Computed values

WC gives BaCuGaP₂ (space group I4̄m2, tetragonal) an average volume per atom of 19.9 Å³ per atom.
DFT-LDA predicts that Mn₂SeTe (space group P6̄m2, hexagonal) has an average volume per atom of 18.7 Å³ per atom.
DFT (PBEsol) gives HgMg₂SeTe₂ (space group P3m1, trigonal) ((0001) in-plane biaxial strain of +2.4%) an average volume per atom of 32.1 Å³ per atom.
EAM (force field) predicts that Ni₂Cu₃Al₃ (space group C2/m, monoclinic) ((010) in-plane biaxial strain of +1.5%) has an average volume per atom of 13.7 Å³ per atom.
CHGNet 0.3.0 (machine-learned potential) predicts that Sr3HfTiO7 (space group I4mm) has an average volume per atom of 14.2 Å³ per atom.
PBEsol+U predicts that BaAl₂HfO₆ (space group R32, rhombohedral) has an average volume per atom of 10.7 Å³ per atom.
r2SCAN meta-GGA predicts that LaTaO₄ (lanthanum tantalate) (space group P2/c, monoclinic) (+0.5% [001] uniaxial strain) has an average volume per atom of 13.8 Å³ per atom. In the lab, unstrained LaTaO4 (Cmc21) shows a volume of 13.72 Å³/atom (diffraction).
SevenNet-l3i5 (machine-learned potential) predicts that CaPbSn₂O₆ (space group Amm2, orthorhombic) has an average volume per atom of 13.7 Å³ per atom.
PBE+U predicts that Gd₃Cu₈Al (space group P6₃/mmc, hexagonal) has an average volume per atom of 16.9 Å³ per atom.
DFT (PBE) gives Ta2O5 (space group I4/mmm) (at 2.5 GPa) an average volume per atom of 18.5 Å³ per atom. As measured, Ta2O5 (Pmmm) at ambient pressure has a volume of 12.73 Å³/atom (diffraction).
BLYP predicts that In₃AlN₃Sb (space group Pmm2, orthorhombic) has an average volume per atom of 20.0 Å³ per atom.
rev-vdW-DF2 gives CuPt-ordered InAlP2 (space group R3m) (+2.25% uniaxial strain along [11-20]) an average volume per atom of 23.7 Å³ per atom.
MACE-MPA-0 (machine-learned potential) predicts that Hf₅NbC₆ (space group C2/m, monoclinic) ((001) in-plane biaxial strain of -2%) has an average volume per atom of 12.0 Å³ per atom.
PET-MAD-S 1.6 (machine-learned potential) gives Ni (nickel) (space group Im3̄m, cubic) (pressure: 10 GPa) an average volume per atom of 10.0 Å³ per atom. In the lab, Ni (Fm-3m) at ambient pressure shows a volume of 10.94 Å³/atom (diffraction).
PBE+D3(BJ) gives SnTiSe₄ (space group P3̄m1, trigonal) an average volume per atom of 22.5 Å³ per atom.
DFT (PBEsol) gives Cd₅ZnS₅Se (space group P2, monoclinic) (-1.5% [001] uniaxial strain) an average volume per atom of 24.2 Å³ per atom.
MACE-MPA-0 (machine-learned potential) gives CdMn₂Te₃ (space group P3m1, trigonal) (-2% [0001] uniaxial strain) an average volume per atom of 25.9 Å³ per atom.
r2SCAN+rVV10 gives WMo₃Se₈ (space group Pmm2, orthorhombic) an average volume per atom of 20.7 Å³ per atom.
DFT (PBE) gives HfGe₂SiO₈ (space group Pmmm, orthorhombic) an average volume per atom of 10.1 Å³ per atom.
GFN1-xTB (tight binding) gives Ga₄NPAs₂ (space group R3m, rhombohedral) an average volume per atom of 20.8 Å³ per atom.
DFT (PBEsol) gives W2MoSi6 (space group C2/m) an average volume per atom of 13.3 Å³ per atom.
PBE+D3(BJ) predicts that WHfS4 (space group P-3m1) has an average volume per atom of 19.3 Å³ per atom.
PET-MAD-S 1.6 (machine-learned potential) gives SrCaHf₂O₆ (space group P4/mmm, tetragonal) (pressure: 4 GPa) an average volume per atom of 13.5 Å³ per atom.
PET-OMat-S (machine-learned potential) predicts that SrAuAs (space group P63/mmc) (-1.5% biaxial strain in the (10-10) plane) has an average volume per atom of 25.0 Å³ per atom.
PET-OMat-S (machine-learned potential) predicts that Hf₃GeO₈ (space group Cmmm, orthorhombic) has an average volume per atom of 10.6 Å³ per atom.
DFT (PBEsol) predicts that Li₂CuNbO₄ (space group P6̄m2, hexagonal) has an average volume per atom of 11.3 Å³ per atom.
MACE-MPA-0 (machine-learned potential) predicts that Ba₂ZrSnO₆ (space group P4/mmm, tetragonal) ((001) in-plane biaxial strain of +2.4%) has an average volume per atom of 15.6 Å³ per atom.
DFT (PBEsol) predicts that PbSnSSe (space group P4/mmm, tetragonal) has an average volume per atom of 26.2 Å³ per atom.
DFT (PBEsol) gives Hf₂ZrTiO₈ (space group C222, orthorhombic) ((001) in-plane biaxial strain of +4.5%) an average volume per atom of 13.7 Å³ per atom.
DFT (PBEsol) predicts that Pt₄Au₃Ag₂Sn₃ (space group P3̄m1, trigonal) (pressure: 3 GPa) has an average volume per atom of 17.1 Å³ per atom.
DFT (PBEsol) predicts that Ca3NiReSe7 (space group I4mm) (at 4.5 GPa) has an average volume per atom of 20.9 Å³ per atom.
DFT (PBEsol) predicts that IrO₂ (iridium oxide) (space group P4₂/mnm, tetragonal) (+2% [001] uniaxial strain) has an average volume per atom of 10.6 Å³ per atom. When unstrained IrO2 (P42/mnm) is measured, the volume is 10.68 Å³/atom (diffraction).